{"formula": "Sr3Al2O6", "sg": "I4/mmm, no. 139", "experiment": "Sr3Al2O6 (Pa-3): refractive index 1.728 (powder, at 589 nm, grain immersion)", "xc": "G0W0+BSE", "lowest direct exciton binding energy [eV]": 0.876, "refractive index at 589 nm including excitonic effects": 1.874}
{"formula": "InGa5NPAs4", "sg": "Pmm2", "xc": "HSE", "average electron effective mass [m₀]": 0.07}